| Compound | Space group | System | Method | Remark | Result | observed |
|---|---|---|---|---|---|---|
| Ni4Ge3Si3 | P-6m2 | - | PBEsol | - | volume per atom 13.7 Å³/atom | - |
| h-boron nitride | P6$_{3}$/mmc | - | vdW-DF-cx | doubtful | directional harmonic mean hole mass ⟨1/m$_{h}$*⟩⁻¹ 0.889 m_0 | - |
| ordered Hf$_{0.5}$Zr$_{0.5}$O$_{2}$ | P-4m2 | - | r2SCAN | - | calculated E$_{g}$ 4.85 eV | - |
| CuC5N3H4S | P21 | - | HSE06 | - | calculated direct band gap 2.532 eV | - |
| MgIn$_{2}$SiO$_{6}$ | P-6m2 | - | PBE | - | mass per unit volume 5.315 g/cm^3; average nearest-neighbour interatomic distance 1.925 Å; lattice parameter a 3.413 Å; lattice parameter c 11.71 Å; avg. NN distance at the Si site (5 neighbors) 1.846 Å | - |
| Mn2PtNi9 | P4/mmm | - | SCAN | - | density of electronic states g(E) within roughly 0.4 eV on either side of the Fermi level 0.776 states/eV per atom; spin polarization P close to the Fermi level -49.12 %; maximum local spin moment 3.643 μB | - |
| Ti$_{2}$CO$_{2}$ | I-4m2 | - | GLLB-SC | - | calculated direct band gap 1.941 eV | - |
| Al$_{2}$Ga$_{2}$PAs$_{3}$ | R3m | - | PBEsol | - | mass per unit volume 4.208 g/cm^3; average nearest-neighbour interatomic distance 2.418 Å; lattice parameter a 3.971 Å; lattice parameter c 38.93 Å; avg. NN distance at the Al site (4 neighbors) 2.433 Å | - |
| Ag$_{2}$Ge$_{2}$O$_{3}$ | R-3m | at 3 GPa | HSE06@PBE | - | calculated direct band gap 2.314 eV | - |
| FePtPdNi | Pmmm | -1.5% biaxial strain in the (010) plane | PET-OMat-S (machine-learned potential) | - | volume per atom 13.3 Å³/atom | - |
| Cd$_{2}$Zn$_{6}$SeS$_{5}$Te$_{2}$ | Cmm2 | +1% biaxial strain in the (001) plane | PBE+D3 | - | directional harmonic mean hole mass ⟨1/m$_{h}$*⟩⁻¹ 0.282 m_0 | - |
| ordered Sn$_{0.25}$Ge$_{0.75}$S | Pm | - | PW91 | - | calculated E$_{g}$ 0.98 eV | Sn0.25Ge0.75S (Pnma): band gap 1.4 eV (nanostructure, diffuse reflectance) |
| GaAlAsSb | R3m | +3% biaxial strain in the (0001) plane | PBE+D3(BJ) | doubtful: it includes the strain energy of another functional's geometry | strain energy per atom 12.15 meV/atom | - |
| zinc-blende AlP | F-43m | +0.8% biaxial strain in the (110) plane | GLLB-SC | - | calculated E$_{g}$ 2.76 eV | unstrained AlP (zincblende, F-43m): band gap 2.43 eV (300 K, indirect) |
| ordered Cd$_{0.5}$Hg$_{0.5}$S | P4/mmm | - | PET-MAD-S 1.6 (machine-learned potential) | - | VRH shear modulus G 27.25 GPa; Young's modulus E in the Hill approximation 72.87 GPa; elastic modulus C$_{11}$ 112.7 GPa; elastic modulus C$_{12}$ 51.98 GPa; elastic modulus C$_{13}$ 58.02 GPa; elastic modulus C$_{33}$ 108.9 GPa | - |
| Ca$_{7}$La | P-6m2 | -2% biaxial strain in the (0001) plane | r2SCAN | - | out-of-plane strain normal to (0001) 0.503 % | - |
| Hf$_{2}$SnGeO$_{8}$ | Immm | +1% biaxial strain in the (100) plane, other dimensions held | PBEsol | - | calculated direct band gap 1.870 eV | - |
| WMoSe$_{2}$Te$_{2}$ | P-6m2 | - | rev-vdW-DF2 | without LO-TO splitting | ω$_{max}$(Γ) 288 cm⁻¹ | - |
| Ba2VO3F | P4/nmm | - | PBE+U | - | calculated gap between occupied and unoccupied bands at the sampled k-points (may overestimate the band gap, reported as 0 below 0.1 eV) 0.66 eV | - |
| SbFeNi$_{2}$O$_{6}$ | P2$_{1}$/c | - | PBE+U | - | volume per atom 10.7 Å³/atom | - |
| Ti$_{7}$NiSi$_{8}$ | Cm | - | PBEsol | - | lattice parameter a 9.883 Å; unit cell dimension b 7.232 Å; lattice parameter c 8.068 Å; mass per unit volume 4.496 g/cm^3; average nearest-neighbour interatomic distance 2.447 Å; angle β between the conventional lattice vectors a and c 127.6 degrees | - |
| Ga8Te3Se3S2 | Pm | - | PBE+D3(BJ) | - | volume per atom 25.8 Å³/atom | - |
| YHg | Pm-3m | - | r2SCAN | without LO-TO splitting | ω$_{max}$(Γ) 99 cm⁻¹ | - |
| TiTaRu2 | P4/mmm | +1.5% shear strain between [100] and [001] | PET-MAD-S 1.6 (machine-learned potential) | - | strain energy per atom 0.962 meV/atom; τ 1.315 GPa | - |